First-principles data

Compound  Symmetry  Theory  Atomic volume [Å3/atom]  experimental value
ilmenite-type lithium niobate  -  r²SCAN  11.1  volume = 11.26 Å³/atom (diffraction)
ZnSiS3  #136  r²SCAN  22.1  -
Re6OsIr  Pmm2  r²SCAN  14.5  -
Cs2ScReC6N6  #225  r²SCAN+rVV10  19.3  -
CaMgMn2O4  Cmmm  r²SCAN  11.0  -
Ga2Ru2Mo2Nb3  #139  GGA-PBEsol  15.3  -
copper(II) sulfide  #216  r²SCAN  17.2  CuS (P63/mmc): volume = 16.82 Å³/atom (55 K, diffraction)
spinel Rh2MgO4  -  r²SCAN+rVV10  11.1  volume = 11.08 Å³/atom (diffraction)
Ga2HgTe2  #164  r²SCAN+rVV10  31.5  -
ZnHgCuAgI6  #5  r²SCAN+rVV10  34.5  -
Tl2ZnSnTe4  I-42m  r²SCAN+rVV10  31.6  -
AlAuLi2Sb2  #122  HSE  21.5  -
CuAg2PSe4  #31  r²SCAN  22.9  -
Sc3B4S  #187  r²SCAN  11.8  -
Hf4CN3  #123  GGA-PBEsol  11.6  -
Pb2Ag2Te3  #166  r²SCAN+rVV10  29.8  -
TaTiPbKO6  #160  r²SCAN  12.7  -
lithium beryllium silicate  #14  r²SCAN  8.9  Li2BeSiO4 (Pc): volume = 8.88 Å³/atom (diffraction)
Al4PdNaAs2  #166  r²SCAN  19.9  -
MnTlO2  #2  r²SCAN  17.9  -
MoSc2GeC  #63  r²SCAN  15.8  -
TcTa  #221  r²SCAN  15.9  volume = 15.96 Å³/atom (diffraction)
Ga2BeO4  #82  r²SCAN  10.7  -
NbTa4Ti3Gd4Ca3NaO28  #1  r²SCAN  12.3  -